DFT results

MoTaS4, isolated sheet
functional: r2SCAN
DOS within ~0.2 eV of EF: 0.397 states/eV per atom

Cd2SeTe in R3m, +2% biaxial strain in the (0001) plane
functional: bond-order (force field)
atomic volume: 31.4 Å³/atom

Ti2ZrHfN4 in Pmmm
functional: PBE
heat of formation: -1.70 eV per atom

ReWO6 in P4/mmm, at a pressure of 3 GPa
functional: vdW-DF-cx
atomic volume: 13.5 Å³/atom

HfO2, isolated sheet
functional: PBE
average in-plane Young's modulus Y2D: 160.3 N/m

Ni2GeO4 in Fd-3m, +1.5% biaxial strain in the (001) plane
functional: rigid-ion Morse (force field)
atomic volume: 10.3 Å³/atom

Ge4SSe2Te in Pm, uniaxial ε_[010] = +4.5%, ε⊥ = 0
functional: HSE06@PBE
calculated VBM–CBM gap: 0.94 eV

TiMoC2 in R-3m
functional: MACE-MPA-0 (machine-learned potential)
atomic volume: 10.3 Å³/atom

Ti2HfGeO8 in Pmm2
functional: revTPSS
remark: doubtful: it includes the strain energy of another functional's geometry
heat of formation: -2.78 eV per atom

ordered Si0.5Ge0.5 in P3m1
functional: PBEsol
hole effective mass mh* harmonically averaged over directions: 0.137 m0

MnCu3Li2F8 in R-3m
functional: PBE+U
atomic volume: 12.3 Å³/atom

AlSc3O6 in Cm
functional: MACE-MPA-0+D3(BJ) (machine-learned potential)
heat of formation: -3.54 eV per atom

In5N3As2 in I-4m2
functional: PET-OMat-S (machine-learned potential)
polycrystalline shear modulus in the Voigt-Reuss-Hill approximation: 27.61 GPa
Young's modulus (Voigt–Reuss–Hill average): 74.23 GPa
elastic stiffness c11: 124.3 GPa
elastic stiffness c12: 50.10 GPa
elastic stiffness c13: 68.48 GPa
elastic stiffness c33: 93.99 GPa

Zr2S3Te in P3m1, -3% biaxial strain in the (0001) plane
functional: r2SCAN
DOS within ~0.2 eV of EF: 0.501 states/eV per atom

WSi2 in P4/mmm, keeping the FeSi2 lattice
functional: PBEsol
⟨dNN⟩: 2.208 Å
W-site bond length averaged over the 8 nearest neighbours: 2.418 Å

Mg2AsBr in R3m, at a pressure of 8 GPa
functional: PBE
unit-cell parameter a: 4.264 Å
length of lattice vector c: 18.11 Å
density ρ: 3.554 g cm⁻³
⟨dNN⟩: 2.487 Å
shortest Mg nearest-neighbour distance: 2.431 Å
distance from magnesium to the furthest atom in its first coordination sphere: 2.462 Å

Sn in Pm-3m
functional: PBE
atomic volume: 29.2 Å³/atom
observed: Sn (I41/amd): volume 27.06 Å³/atom (298 K, diffraction)

GeGa2Se4, isolated sheet
functional: HSE06
remark: doubtful: this k-mesh is coarse for a metal
work function Φ: 5.28 eV

ZnHgSeTe in R3m
functional: SevenNet-l3i5 (machine-learned potential)
remark: without LO-TO splitting
highest phonon wavenumber at q = 0 (without LO–TO splitting): 161 cm^-1

TiBaO3 in Amm2, (001) biaxial strain, ε∥ = +1.5%, ε⊥ = 0
functional: PBE
calculated lowest direct band-gap energy E_dir: 2.910 eV
observed: unstrained TiBaO3 (P4mm): smallest direct gap 3.05 eV (298 K, optical absorption)

B1 YP
functional: PBE+SOC
DOS within ~0.2 eV of EF: 0.105 states/eV per atom

CoAg in Cmmm
functional: LDA
DOS within ~0.2 eV of EF: 1.268 states/eV per atom
Fermi-surface average of vF: 2.931 10⁵ m/s
spin polarization around the Fermi energy: -76.15 %
largest atomic spin magnetic moment: 1.678 Bohr magnetons

CoSi in P63/mmc, relaxed from the NiAs structure type
functional: PBE
remark: doubtful: it includes the strain energy of another functional's geometry
heat of formation: -0.36 eV per atom
observed: CoSi (P213): formation enthalpy -100 kJ/mol (298 K)

BAlN2 in P3m1
functional: GW (G0W0 from PBE)
calculated VBM–CBM gap: 5.63 eV